First-principles data

MnSnF6 in P-1, Cu substituting for Mn, 1 in 4
functional: HSE06
calculated largest gap near EF: 2.946 eV
calculated HOMO-LUMO energy gap ΔEHL: 2.946 eV
net spin magnetisation per cell: 4 μ_B
maximum local spin moment: 4.472 μ_B

stannite-type Cu2ZnGeSe4
functional: HSE06
calculated largest gap near EF: 0.815 eV
calculated HOMO-LUMO energy gap ΔEHL: 0.815 eV
lab value: Cu2ZnGeSe4 (phase not stated): band gap = 1.57 eV (300 K, direct, average or recommended value)

AgNO3 in R-3c
functional: PBE0
calculated largest gap near EF: 4.143 eV
calculated HOMO-LUMO energy gap ΔEHL: 4.143 eV

CaF2 in Fm-3m, Bi substituting for Ca, 1 in 16
functional: vdW-DF2
calculated largest gap near EF: 5.748 eV
calculated HOMO-LUMO energy gap ΔEHL: 0.000 eV
lab value: undoped CaF2 (Fm-3m): band gap = 12.0 eV (approximate value)

scheelite-type ScVO4 in I41/a
functional: DD-RSH-CAM
calculated largest gap near EF: 5.076 eV
calculated HOMO-LUMO energy gap ΔEHL: 5.076 eV
lab value: ScVO4 (I41/amd): optical gap = 3.49 eV (77 K, lowest band of the luminescence excitation spectrum)

2H-WS2, point defect Se_S, site fraction 1/16
functional: DD-r²SCANH
calculated largest gap near EF: 1.554 eV
calculated HOMO-LUMO energy gap ΔEHL: 1.554 eV
lab value: undoped WS2 (2H, P63/mmc): band gap = 1.35 eV

La3 Mn2 O14 Sb3 in R-3m, point defect Bi_Sb, site fraction 1/6
functional: r2SCAN
calculated largest gap near EF: 0.532 eV
calculated HOMO-LUMO energy gap ΔEHL: 0.532 eV

francium vanadium nitride (FrVN2) in Fd-3m, point defect Nb_V, site fraction 1/8
functional: TASK
calculated largest gap near EF: 1.038 eV
calculated HOMO-LUMO energy gap ΔEHL: 1.038 eV

LiLa2FeO6 in R-3, Lu substituting for La, 25% Lu
functional: HSE06
remark: not the ground state
calculated largest gap near EF: 2.640 eV
calculated HOMO-LUMO energy gap ΔEHL: 2.640 eV
net spin magnetisation per cell: 6 μ_B
maximum local spin moment: 2.723 μ_B

calcium titanium oxide (CaTiO3) in Imma
functional: PBE0
calculated largest gap near EF: 4.508 eV
calculated HOMO-LUMO energy gap ΔEHL: 4.508 eV
lab value: CaTiO3 (Pnma): band gap = 3.4 eV

BaCdOSe in P63mc, In substituting for Cd, 1 in 8
functional: HSE06
remark: doubtful: the k-mesh, or the interpolation on it, may be too coarse
calculated largest gap near EF: 1.768 eV

Li2Sn2Se3 in P-1
functional: DD-PBE0
calculated largest gap near EF: 0.592 eV
calculated HOMO-LUMO energy gap ΔEHL: 0.592 eV

ordered Mg0.5Hg0.5S in Pmc21, neutral point defect Va_Mg, 32-atom simulation cell
functional: BEEF-vdW
remark: doubtful: the moment doesn't fit the electron count, so bands are partly filled on this k-mesh
calculated largest gap near EF: 1.291 eV
calculated HOMO-LUMO energy gap ΔEHL: 0.000 eV

As6 Ga7 P1 in Cm, neutral point defect Va_Ga (site 4 of 7), 42-atom simulation cell
functional: LDA
calculated largest gap near EF: 0.375 eV
calculated HOMO-LUMO energy gap ΔEHL: 0.000 eV

Ge1 O4 Zr1 in C2/c, point defect Fe_Zr, site fraction 1/4
functional: HSE06
remark: doubtful
calculated largest gap near EF: 2.474 eV

Li2MgSi in F-43m
functional: r²SCAN0
calculated largest gap near EF: 1.286 eV
calculated HOMO-LUMO energy gap ΔEHL: 1.286 eV